Computed values

According to HSE06, ordered Sc0.6Al0.4N in I4/mmm has a calculated direct band gap of 1.333 eV.
At the GLLB-SC level, rock-salt SrO in Fm-3m (+3.6% shear strain between [001] and [110]) shows a calculated direct band gap of 6.943 eV. When SrO (Fm-3m) is measured, the smallest direct gap is 5.79 eV (at X, at an unstated temperature, by optical measurements, on a single crystal).
According to PBEsol, Li3H3P2 in Pm has an E_f of -0.34 eV per atom.
According to r2SCAN, cadmium carbodiimide in R-3m (under biaxial strain of +0.8% in the (11-20) plane) has a strain-induced change in total energy of 0.946 meV per atom and a mean biaxial stress (tension positive) of 1.542 GPa.
According to LDA, MgScCu2 in P4/mmm has an electronic DOS in a window of about ±0.2 eV centered on the Fermi energy of 0.549 states/eV per atom and an avg. Fermi velocity v_F of 5.585 10⁵ m/s.
At the HSE06 level, Ti3CuAl2 in P4/mmm shows a mean atomic volume of 15.4 Å³/atom.
According to r2SCAN, ordered W0.5Mo0.5Pt2 in P4/mmm (uniaxially strained by +2.4% along [001]) (remark: doubtful) has a strain-induced change in total energy of 8.096 meV per atom.
At the r2SCAN level, WNi2 in Immm shows an E_f of -0.04 eV per atom.